Crystal	Symmetry	Case	Method	Remark	Result	experiment
Cd4SnS5	I4/mmm	-	rMGGAC	-	DOS near E_F (about ±0.2 eV) 0.085 states/eV per atom	-
TlPdF3	Pm-3m	-	r2SCAN	-	Voigt-Reuss-Hill Poisson ratio ν_VRH 0.390; longitudinal wave velocity of the polycrystalline aggregate 3.779 km/s; polycrystalline transverse sound velocity 1.603 km/s; θ_D^el 215.9 K	-
La2S2Se	#166	-	LDA (VWN)	-	direction-averaged hole mass m_h (harmonic mean) 0.963 m_0	-
C2As2F12N2Te4	#14	under 2 GPa	HSE06+D3(BJ)	doubtful	direction-averaged hole mass m_h (harmonic mean) 2.997 m_0	-
C4H12F4O2Te2Pb2	P-1	at 4.5 GPa	DD-RSH-CAM	-	calculated lowest direct band-gap energy E_dir 5.426 eV	-
PrTeCl	#129	-	PBEsol	-	elastic modulus C44 28.83 GPa; largest on-site spin moment 1.963 Bohr magnetons; Voigt-Reuss-Hill Poisson ratio ν_VRH 0.283; longitudinal wave velocity of the polycrystalline aggregate 3.977 km/s; polycrystalline transverse sound velocity 2.188 km/s; θ_D^el 244.6 K	-
MnCo3Al2Ga2 intermetallic	#123	P4/mmm atomic arrangement with 25% mixed pairs	PBEsol	-	DOS near E_F (about ±0.4 eV) 0.537 states/eV per atom; DOS spin polarization near E_F -7.15 %; largest on-site spin moment 2.272 Bohr magnetons; total energy minus that of the P4/mmm configuration in which 8% of pairs are unlike -1.288 meV atom⁻¹	-
TiW2CuCo8 intermetallic	#156	-	MACE-MPA-0 (machine-learned potential)	-	VRH shear modulus G 77.55 GPa; E_VRH 206.4 GPa; elastic modulus C11 331.0 GPa; elastic modulus C12 146.6 GPa; elastic modulus C13 138.3 GPa; elastic modulus C33 320.7 GPa	-
strontium cadmium oxide (SrCdO2)	#123	-	MACE-MPA-0 (machine-learned potential)	-	bulk elastic modulus 98 GPa	-
Cs2Te3	Cmc21	+2% uniaxial strain along [100]	SCAN	-	direction-averaged hole mass m_h (harmonic mean) 1.329 m_0	-
Sr4Zr3HfO12	P4/mmm	at 2 GPa	PBEsol	doubtful	direction-averaged hole mass m_h (harmonic mean) 1.218 m_0	-
C6H2Cl4	P21/c	-	rVV10	-	a 4.764 Å; b-axis length 10.84 Å; cell length c 7.507 Å; theoretical density 1.927 g cm⁻³; mean NN distance 1.408 Å; ∠(a, c) of the conventional cell 106.3 deg	a = 3.796, b = 10.518 Å (single crystal, 173 K, single-crystal X-ray diffraction, on the paper's own axes)
WRh2Al intermetallic	#123	-2% (100) biaxial strain	vdW-DF-cx	-	DOS near E_F (about ±0.2 eV) 0.295 states/eV per atom; mean Fermi velocity ⟨v_F⟩ 6.233 10⁵ m/s	-
Zr5Tl intermetallic	#65	+1.6% (010) biaxial strain	r2SCAN	-	mean atomic volume 23.1 Å³ per atom	-
hafnium selenide (HfSe)	#194	-	HSE06	doubtful: it includes the strain energy of another functional's geometry	formation energy from the elements -1.24 eV per atom	-
cobalt ruthenium phosphide (CoRuP2)	#11	-	PBEsol	-	DOS near E_F (about ±0.2 eV) 0.399 states/eV per atom	-
manganese cobalt germanide (Mn3Co4Ge)	#123	-	SOGGA	-	mean atomic volume 11.2 Å³ per atom	-
BaZnBiH	P3m1	-	WC	-	calculated band gap 0.39 eV	-
barium palladium oxide (BaPd4O8)	#166	at the lattice parameters of BaNi4O8	PBEsol+DMFT	doubtful: a control may not isolate what it is meant to, or may not be quite as described	largest long-lived d-shell local moment in the paramagnetic state 0.438 Bohr magnetons; largest instantaneous d-shell magnetic moment 1.149 Bohr magnetons	-
SrCdYTaO6	#216	at the lattice parameters of SrMgYTaO6	r2SCAN	-	calculated band gap 1.96 eV	-
NbSnS2Se2	#160	under 3 GPa	LDA	-	DOS near E_F (about ±0.2 eV) 0.672 states/eV per atom	-
HfTi3C3Si	#160	+1% [0001] uniaxial strain	r2SCAN	-	avg. transverse strain ε_T -0.187 %	-
Cr3Si-type V3Pt	-	-3% [111] uniaxial strain	MS1	-	DOS near E_F (about ±0.2 eV) 1.271 states/eV per atom	-
PbHgS2	P21/m	-	HSEsol	-	calculated band gap 1.09 eV	-